When a neutral native Zn interstitial in Zn6SSe2Te3 (space group Cm) (24-atom simulation cell, with respect to the elemental phases) is calculated with DFT-LDA (remark: doubtful: it includes the strain energy of another functional's geometry), the defect formation energy is 1.71 eV. We ran DFT (PBEsol) on the (1 0 1) surface of CrPt intermetallic (space group P4/mmm) (13.0-Å-thick slab) (remark: not the ground state; doubtful: the cells may be in different spin or electronic states, so their differences needn't come from the stated change) and found that its surface energy γ is 2.17 J m-2. When the (001) surface of ScFe4Si2 (space group P42/mnm) (9.3 Å film) is calculated with DFT (PBEsol), the mean nearest-neighbor separation is 2.364 Å, the slab thickness d between the centres of the outermost atoms is 7.707 Å and the minimum distance between any two atoms is 2.277 Å. We ran MACE-MPA-0 (machine-learned potential) on B8C4SeS3 (space group C2) and found that its E_form is -0.05 eV per atom. When the (1 0 1) surface of Hf2MnB2 (hafnium manganese boride) (space group P4/mbm) (8.7-Å-thick slab) is calculated with HSE06 hybrid DFT, the DOS near EF (about ±0.2 eV) is 0.274 states/eV per atom, the spin polarisation in the vicinity of the Fermi level is -1.95 % and the highest spin magnetic moment among all atomic sites is 3.878 μ_B. When a P dopant on a Te site (site 3 of 4) in CdHg5S2Te4 (space group P3m1) (1-in-12 replacement) is calculated with DFT-LDA, the computed gap between the highest occupied and lowest unoccupied levels is 0.000 eV. We ran mBEEF on CsLiCdTe2 (cesium lithium cadmium telluride) (space group I-4m2) and found that its CBM effective mass is 0.23 mₑ. When Ga7P6Sb (space group R3m) is calculated with r2SCAN meta-GGA, the a is 3.921 Å and the lattice parameter c is 67.41 Å. We ran r2SCAN meta-GGA on Mn6GeSi (space group Pm-3) (remark: doubtful: the run may have ended in a false, metastable or unconverged electronic or spin state) and found that its a is 4.536 Å, its mass density is 7.659 g cm⁻³, its mean nearest-neighbor separation is 2.320 Å and its mean Si–neighbor distance (12 nearest neighbors) is 2.531 Å. We ran PET-MAD-S 1.6 (machine-learned potential) on the (100) surface of CdZn4S5 (space group Imm2) (3.8 Å film) and found that its surface energy γ is 0.42 J m-2. We ran BEEF-vdW on Ga substituting for Ti in Ba2ZrTiO6 (space group Fm-3m) (1 in 4) (remark: doubtful) and found that its total spin moment ms of the cell is 0.002 μ_B and its highest spin magnetic moment among all atomic sites is 0.000 μ_B. As measured, MnRhCoGa (alloy, Fm-3m) has a saturation moment per atom of 0.8475 μB (5 K, SQUID magnetometry). When MnRhCoGa intermetallic (space group F-43m) is calculated with r2SCAN meta-GGA, the net magnetization is 1.15 Bohr magnetons per atom.